{"formula": "SnGeBi₄Se₈", "sg": "Cm, monoclinic", "case": "two-dimensional structure, 1-layer", "xc": "DFT-LDA", "remark": "doubtful: it includes the strain energy of another functional's geometry", "formation energy [eV/atom]": -0.31}
{"formula": "Si5Ge2Sn3", "sg": "Cm", "xc": "GGA-PBE", "remark": "doubtful: it includes the strain energy of another functional's geometry", "formation energy [eV/atom]": 0.12}
{"formula": "As2Se3", "case": "sheet", "xc": "r²SCAN", "remark": "doubtful: it includes the strain energy of another functional's geometry", "formation energy [eV/atom]": -0.10}
{"formula": "α-quartz germanium oxide", "xc": "GGA-PBE", "formation energy [eV/atom]": -1.57, "lab value": "formation enthalpy = -131.7 kcal/mol (quartz type)"}
{"formula": "CoNiSi₄", "sg": "Pmmn, orthorhombic", "xc": "GGA-PBEsol", "formation energy [eV/atom]": -0.56}
{"formula": "ordered W₀.₅Mo₀.₅", "sg": "Cmmm, orthorhombic", "xc": "GGA-PBE", "remark": "doubtful: it includes the strain energy of another functional's geometry", "formation energy [eV/atom]": 0.01}
{"formula": "In₆Al₂SbAs₇", "sg": "Amm2, orthorhombic", "xc": "GGA-PBE", "formation energy [eV/atom]": -0.26}
{"formula": "ordered Sn₀.₂₅Si₀.₂₅Ge₀.₅", "sg": "C2/m, monoclinic", "xc": "DFT-LDA", "remark": "doubtful: it includes the strain energy of another functional's geometry", "formation energy [eV/atom]": 0.07}
{"formula": "RuCoAl₂", "sg": "P4/mmm, tetragonal", "xc": "DFT-LDA", "remark": "doubtful: it includes the strain energy of another functional's geometry", "formation energy [eV/atom]": -0.62}
{"formula": "TiSSe", "sg": "P3m1, trigonal", "case": "two-dimensional structure, 1-layer", "xc": "GGA-PBEsol", "remark": "doubtful: it includes the strain energy of another functional's geometry", "formation energy [eV/atom]": -1.24}
{"formula": "Fe₇Co₅Pt₂", "sg": "Cmmm, orthorhombic", "xc": "MACE-MPA-0 (machine-learned potential)", "formation energy [eV/atom]": -0.03}
{"formula": "Li₄Zn₄AsP₃", "sg": "P4̄3m, cubic", "xc": "r²SCAN", "formation energy [eV/atom]": -0.64}
{"formula": "MnP-type platinum monosilicide", "xc": "optB88-vdW", "remark": "doubtful: it includes the strain energy of another functional's geometry", "formation energy [eV/atom]": -0.56, "lab value": "formation enthalpy = -120 kJ/mol (298.15 K)"}
{"formula": "AuScSSe", "sg": "P3m1, trigonal", "xc": "PBE+D3(BJ)", "formation energy [eV/atom]": -0.91}
{"formula": "ordered Zr₀.₅Ti₀.₅Si", "sg": "Pmc2₁, orthorhombic", "xc": "r²SCAN", "formation energy [eV/atom]": -0.85}
{"formula": "ordered Ga₀.₇₅Al₀.₂₅As", "sg": "Cm, monoclinic", "xc": "PBEsol+D3(BJ)", "remark": "doubtful: it includes the strain energy of another functional's geometry", "formation energy [eV/atom]": -0.28}
{"formula": "brownmillerite Sr₂In₂O₅", "sg": "Ima2, orthorhombic", "xc": "GGA-PBE", "formation energy [eV/atom]": -2.11}
{"formula": "Bi₂Sb₂Se₃Te₃", "sg": "Pm, monoclinic", "xc": "r2SCAN+D3(BJ)", "remark": "doubtful: it includes the strain energy of another functional's geometry", "formation energy [eV/atom]": -0.26}
{"formula": "Hf₂NiPtGe₂", "sg": "P4̄m2, tetragonal", "xc": "PET-OMat-S (machine-learned potential)", "formation energy [eV/atom]": -0.84}
{"formula": "B20 cobalt monogermanide", "sg": "P2₁3, cubic", "xc": "PBE+rVV10L", "remark": "doubtful: it includes the strain energy of another functional's geometry", "formation energy [eV/atom]": -0.23}
{"formula": "TaW2ZrSe5S3", "sg": "Pm", "xc": "r2SCAN+D3(BJ)", "formation energy [eV/atom]": -0.94}
{"formula": "InGaS₃", "sg": "R32, rhombohedral", "xc": "AM05", "remark": "doubtful: it includes the strain energy of another functional's geometry", "formation energy [eV/atom]": -0.47}
{"formula": "GeSi₂N₄", "sg": "Pm, monoclinic", "xc": "vdW-DF-C09", "remark": "doubtful: it includes the strain energy of another functional's geometry", "formation energy [eV/atom]": -0.97}
{"formula": "PtPdGeSi", "sg": "Pmn2₁, orthorhombic", "xc": "optB88-vdW", "remark": "doubtful: it includes the strain energy of another functional's geometry", "formation energy [eV/atom]": -0.43}
{"formula": "Cs2PbSnBr6", "sg": "P4/mmm", "xc": "LDA+SOC", "remark": "doubtful: it includes the strain energy of another functional's geometry", "formation energy [eV/atom]": -1.47}
{"formula": "B2 LiPd", "xc": "GGA-PBE", "formation energy [eV/atom]": -0.37}
{"formula": "PbF2", "sg": "P41212", "xc": "optB86b-vdW", "remark": "doubtful: it includes the strain energy of another functional's geometry", "formation energy [eV/atom]": -2.43, "lab value": "PbF2 (phase not stated): formation enthalpy = -663 kJ/mol (298 K)"}
{"formula": "Y₃InP₂N₂", "sg": "P4/mmm, tetragonal", "xc": "GGA-PBEsol", "formation energy [eV/atom]": -0.95}
{"formula": "MgCdZn₂Te₄", "sg": "Cm, monoclinic", "xc": "SevenNet-l3i5 (machine-learned potential)", "formation energy [eV/atom]": -0.57}
{"formula": "In₂AlGaS₆", "sg": "R3, rhombohedral", "xc": "PBE+D2", "remark": "doubtful: it includes the strain energy of another functional's geometry", "formation energy [eV/atom]": -0.63}
{"formula": "Co₂SbAsS₂", "sg": "P2₁, monoclinic", "xc": "PET-OMat-S (machine-learned potential)", "formation energy [eV/atom]": -0.38}
{"formula": "LaPd₂Sb₂", "sg": "P4/nmm, tetragonal", "xc": "PET-OMat-S (machine-learned potential)", "formation energy [eV/atom]": -0.89}